Calculated properties

## Ti2SiGeO8 (space group Imm2)
PET-OMat-S (machine-learned potential) results
volume: 9.8 Å³/atom

## ScAlO3 perovskite, biaxially strained by +1.2% in the (001) plane
PET-MAD-S 1.6 (machine-learned potential) results
volume: 9.5 Å³/atom
expt.: unstrained ScAlO3 (Pnma): volume = 9.30 Å³/atom (diffraction)

## In2AlSbAs2 (space group Cm)
PET-OMAD-S (machine-learned potential) results
formation energy: -0.20 eV/atom

## KBiCl4, ultrathin sheet
DFT (PBEsol) results
computed smallest direct gap: 2.856 eV

## LuHg (space group Pm-3m), lattice fixed to that of LuAu
DFT-LDA results
density of states within about 0.2 eV of the Fermi level: 0.777 states/eV per atom
mean Fermi velocity: 4.673 10⁵ m/s

## NaMgNdHg (space group F-43m), [001] axis strained uniaxially by -2%
r2SCAN meta-GGA results
remark: not the ground state
volume: 27.6 Å³/atom

## SnZnS2 (space group Cm)
LDA+SOC results
mean electron effective mass: 0.25 m_e

## SrGeO3 (space group R32)
rigid-ion Morse (force field) results
remark: without LO-TO splitting
highest zone-center phonon frequency: 886 cm-1

## beta-quartz GeO2
HSE06 hybrid DFT results
computed band gap: 5.15 eV
expt.: GeO2 (rutile, P42/mnm): band gap = 4.6 eV

## SrAl2ZrO6 (space group P4/mmm)
SevenNet-l3i5 (machine-learned potential) results
volume: 10.3 Å³/atom

## Ga7P4As3 (space group Cm)
GFN1-xTB (tight binding) results
shear modulus (Hill average): 34.57 GPa
Young's modulus (Hill average): 87.82 GPa

## Tl3ClBr2 (space group P-6m2), biaxially strained by -1.2% in the (0001) plane
DFT (PBE) results
mean electron effective mass: 0.29 m_e

## GaAl (space group Cm), +6.75% [001]/[010] shear strain
DFT (PBEsol) results
mean distance to the nearest neighbour: 2.766 Å
shortest distance from Ga to its first shell of neighbours: 2.756 Å
longest distance from Ga to its first shell of neighbours: 3.010 Å

## BaSc2TiO6 (space group R32)
rigid-ion Morse (force field) results
remark: without LO-TO splitting
highest zone-center phonon frequency: 862 cm-1

## Cu2ZnTiS4 (space group I-4)
PBE0 results
computed smallest direct gap: 2.934 eV

## Al2PSb (space group R3m), at 2 GPa
MACE-MPA-0 (machine-learned potential) results
remark: without LO-TO splitting
highest zone-center phonon frequency: 425 cm-1

## bridgmanite (MgSiO3) (space group Pnma), [100] axis strained uniaxially by +0.75%
DFT-LDA results
hole mass (harmonic mean over directions): 1.406 m_e
energy relative to the unstrained cell: 0.730 meV/atom
uniaxial stress, positive in tension: 3.634 GPa

## Ta2O5 (space group Pmm2), +0.5% uniaxial strain along [001]
r2SCAN meta-GGA results
computed smallest direct gap: 3.149 eV
expt.: unstrained Ta2O5 (Amm2): band gap = 4.0 eV (powder, diffuse reflectance)

## Na3ScF6 (space group Fm-3m)
DFT (PBEsol) results
volume: 14.5 Å³/atom
expt.: Na3ScF6 (P21/c): volume = 13.20 Å³/atom (diffraction)

## Tl4CuCrF8 (space group P4/mmm)
r2SCAN meta-GGA results
net magnetic moment: 0.27 μB/atom

## Sr2N (space group R-3m)
DFT-LDA results
volume: 26.8 Å³/atom

## TiTa2NbC4 (space group Cmmm)
r2SCAN meta-GGA results
lattice constant a: 6.286 Å
lattice constant b: 8.870 Å
lattice constant c: 3.139 Å
density: 10.45 g/cm³
mean distance to the nearest neighbour: 2.208 Å
shortest distance from Ta to its first shell of neighbours: 2.218 Å

## GeSc4Te7 (space group P-3m1)
r2SCAN+rVV10 results
computed smallest direct gap: 1.204 eV

## V3Ge (space group Pm-3m)
DFT-LDA results
density of states within about 0.2 eV of the Fermi level: 1.144 states/eV per atom

## Sn2SSe, ultrathin sheet, +2.4% uniaxial strain along the shortest lattice vector, other dimensions fixed
DFT (PBE) results
mean distance to the nearest neighbour: 2.638 Å
height between the outermost atoms: 2.718 Å
shortest distance from S to its first shell of neighbours: 2.579 Å
longest distance from S to its first shell of neighbours: 2.579 Å

## Al3As2Sb (space group I-4m2)
DFT (PBE) results
elastic constant C13: 43.89 GPa
elastic constant C33: 91.59 GPa
elastic constant C44: 44.30 GPa

## NaYSi2O6 (space group P4/mmm)
DFT (PBEsol) results
mean electron effective mass: 0.41 m_e

## InBN2 (space group R3m)
DFT (PBE) results
remark: without LO-TO splitting
highest zone-center phonon frequency: 1206 cm-1

## Bi2O2S (space group I4/mmm)
DFT (PBEsol) results
density: 9.214 g/cm³
mean distance to the nearest neighbour: 2.479 Å
lattice constant a: 3.819 Å
lattice constant c: 11.91 Å
mean distance from the S site to its 20 nearest neighbours: 3.454 Å

## GaAlBN3 (space group P3m1)
optB88-vdW results
mean electron effective mass: 0.42 m_e

## ZrS2, ultrathin sheet, uniaxial ε = +1.5% along the shortest lattice translation
PBE0@PBE results
computed smallest direct gap: 3.439 eV

## NaW2S4 (space group P2/m)
DFT (PBE) results
formation energy: -0.61 eV/atom